First-principles data

GGA-PBEsol run on Ir2Ta (space group P2/m) finished: volume = 15 Å³/atom
LDA run on Al3BaZn2 (space group P6/mmm) finished: theoretical bandgap energy = 0.0 eV
mBEEF run on S2ScY (space group P4/mmm) finished: N(E) within ~0.4 eV of E_F = 0.524 states/eV per atom, mixing energy relative to ScS and YS in the Fm-3m structure = 31.80 meV per atom
r²SCAN run on Mg2Cd2SSe3 (space group P3m1) finished: lowest zone-center optical phonon frequency (negative if imaginary) = 31.51 cm^-1
r²SCAN+D3(BJ) run on AcKSeTe (space group R3m) finished: average electronic part of the relative permittivity = 4.880, static refractive index n(0) averaged over directions = 2.209, signed birefringence (n_ε − n_ω) = -0.266
HSE run on AuFRaSe (space group P4/nmm) finished: theoretical bandgap energy = 1.1 eV
PBEsol0 run on ZnO (space group F-43m) finished: theoretical minimum direct band gap = 3.069 eV [experimental value: band gap = 3.27 eV (zinc blende)]
r²SCAN run on Be2CdS5Zn2 (space group R3m), at 16 GPa finished: volume = 16 Å³/atom
HSE run on AuCoNa2O4 (space group Cm), +1.5% biaxial strain in the (100) plane finished: volume = 15 Å³/atom
r²SCANh run on F8SiSr2 (space group C2/m), +2% uniaxial strain along [001] finished: theoretical minimum direct band gap = 8.605 eV, strain energy per atom = 1.976 meV per atom, uniaxial tensile stress (negative in compression) = 2.215 GPa
SevenNet-l3i5 (machine-learned potential) run on InKO2 (space group R-3m), on the lattice of KLuO2 (remark: without LO-TO splitting) finished: highest-frequency Γ mode without LO–TO splitting = 442 cm^-1
PET-MAD-S 1.6 (machine-learned potential) run on AsNSr6 (space group C2/m) finished: K_0 = 20 GPa
SevenNet-0 (machine-learned potential) run on ordered Hg0.2Zn0.8Te (space group I-4m2), at 2 GPa finished: lowest zone-center optical phonon frequency (negative if imaginary) = 23.41 cm^-1
r²SCAN run on AgTi2 (space group I4/mmm) finished: ΔH_f = -0.1 eV per atom [experimental value: formation enthalpy = -6.901 kJ/mol (powder, direct synthesis calorimetry)]
optB88-vdW run on GeNb4Se4Si3 (space group I-42m) finished: N(E) within ~0.4 eV of E_F = 0.449 states/eV per atom
GGA-PBEsol run on Al5AsSb4 (space group Imm2) finished: hole effective mass (harmonic mean over directions) = 0.307 m₀, Hill-averaged shear modulus G_H = 30.61 GPa, E_VRH = 77.79 GPa, Poisson's ratio (Hill) = 0.271, estimated Vickers hardness (empirical correlation) = 4.622 GPa
HISS run on MgMoTi2 (space group P4/mmm) finished: elastic stiffness c44 = -3.99 GPa
SevenNet-0 (machine-learned potential) run on Cu4InPd (space group F-43m) finished: isotropic aggregate V_P = 4.205 km/s, transverse elastic wave velocity in the polycrystal = 1.679 km/s, θ_D from the mean sound velocity = 235.3 K
GGA-PBEsol run on K2HfH6 (space group P-62m) finished: θ_D from the mean sound velocity = 359.7 K
HSE run on Hg2MgSTe3Zn (space group Cm) finished: theoretical bandgap energy = 1.2 eV
LDA run on BaO (space group P63/m) finished: theoretical minimum direct band gap = 1.353 eV [experimental value: BaO (NaCl type, Fm-3m): smallest direct gap = 3.98 eV (single crystal, 2 K, direct gap at X point)]
r²SCAN run on Ge2PbSn (space group Pmc21), -1.6% biaxial strain in the (001) plane finished: N(E) within ~0.2 eV of E_F = 0.073 states/eV per atom, strain energy per atom = 5.706 meV per atom, direction-averaged in-plane stress σ_ip (positive for tension) = -1.921 GPa
EV93 run on ordered Mg0.5Cd0.5O (space group R3m) finished: theoretical minimum direct band gap = 1.202 eV
r²SCAN run on Zr2ScAl9 (space group P-3m1) finished: isotropic aggregate V_P = 7.262 km/s, transverse elastic wave velocity in the polycrystal = 4.335 km/s, θ_D from the mean sound velocity = 555.4 K